| Compound | Symmetry | Case | Functional | Remark | Result | experiment |
|---|---|---|---|---|---|---|
| trigonal Sn₆C₅Ge | #156 | nitrogen replacing carbon (N_C) (site 2 of 5), 20% N | vdW-DF-cx | doubtful: the average over energy may be far from the value at the Fermi level itself, and can even change the other way | near-Fermi-level density of states (DOS, window half-width ≈ 0.4 eV) 0.286 states/eV per atom | - |
| HfZrNbTe₆ | - | iodine replacing tellurium (I_Te) (next to 1 Hf and 2 Zr) in a sheet, 1 in 18 | r2SCAN meta-GGA | doubtful | near-Fermi-level density of states (DOS, window half-width ≈ 0.4 eV) 0.468 states/eV per atom | - |
| B1 tantalum(IV) carbide | - | tungsten replacing tantalum (W_Ta), 1 in 16 | DFT (PBEsol) | - | near-Fermi-level density of states (DOS, window half-width ≈ 0.4 eV) 0.317 states/eV per atom | - |
| face-centered cubic nickel | - | - | revPBE | - | near-Fermi-level density of states (DOS, window half-width ≈ 0.4 eV) 1.555 states/eV per atom; spin polarization near the Fermi level -72.63 %; largest on-site spin moment 0.697 Bohr magnetons | ordered moment = 0.62 μB (for Ni, neutron scattering) |
| monoclinic elemental antimony (Sb) | #12 | under -1% of biaxial strain in the (10-10) plane | DFT (PBE) | doubtful | near-Fermi-level density of states (DOS, window half-width ≈ 0.4 eV) 0.169 states/eV per atom | - |
| cubic LiBeIrCu | #216 | nickel replacing iridium (Ni_Ir), 25% Ni | DFT (PBEsol) | doubtful | near-Fermi-level density of states (DOS, window half-width ≈ 0.4 eV) 0.293 states/eV per atom | - |
| TaWS₄ | - | two-dimensional (2D) nanosheet | DFT (PBE) | - | near-Fermi-level density of states (DOS, window half-width ≈ 0.4 eV) 0.408 states/eV per atom | - |
| monoclinic WTiO₄ | #8 | - | r2SCAN meta-GGA | - | near-Fermi-level density of states (DOS, window half-width ≈ 0.4 eV) 0.188 states/eV per atom | - |
| cubic AgW | #221 | - | revPBE | - | near-Fermi-level density of states (DOS, window half-width ≈ 0.4 eV) 1.121 states/eV per atom; mixing enthalpy (reference states: W and Ag, both in space group Im3̄m) 1182 meV per atom | - |
| tetragonal WMoCuAl₅ | #123 | platinum replacing copper (Pt_Cu), 1 in 4 | r2SCAN meta-GGA | - | near-Fermi-level density of states (DOS, window half-width ≈ 0.4 eV) 0.220 states/eV per atom | - |
| InGaBAs3 | P3m1 | neutral In vacancy, 24-atom cell | DFT (PBEsol) | doubtful | near-Fermi-level density of states (DOS, window half-width ≈ 0.4 eV) 0.271 states/eV per atom | - |
| trigonal Ge₂SiC | #156 | - | DFT-LDA | - | near-Fermi-level density of states (DOS, window half-width ≈ 0.4 eV) 0.141 states/eV per atom | - |
| trigonal cadmium germanium nitride (CdGeN₂) | #156 | aluminum replacing germanium (Al_Ge), under +1% of biaxial strain in the (0001) plane (on the ordered crystal's own axes), 11.1% Al | AM05 | doubtful | near-Fermi-level density of states (DOS, window half-width ≈ 0.4 eV) 0.176 states/eV per atom | - |
| tetragonal Pt₂ZnAg | #123 | cadmium replacing silver (Cd_Ag), 1 in 8 | r2SCAN meta-GGA | - | near-Fermi-level density of states (DOS, window half-width ≈ 0.4 eV) 0.361 states/eV per atom | - |
| cubic CuGaAl₄O₈ | #216 | germanium replacing aluminum (Ge_Al), 1 in 8 | DFT-LDA | - | near-Fermi-level density of states (DOS, window half-width ≈ 0.4 eV) 0.070 states/eV per atom | - |
| trigonal Pt₂SSe₃ | #156 | - | DFT-LDA | - | near-Fermi-level density of states (DOS, window half-width ≈ 0.4 eV) 0.247 states/eV per atom | - |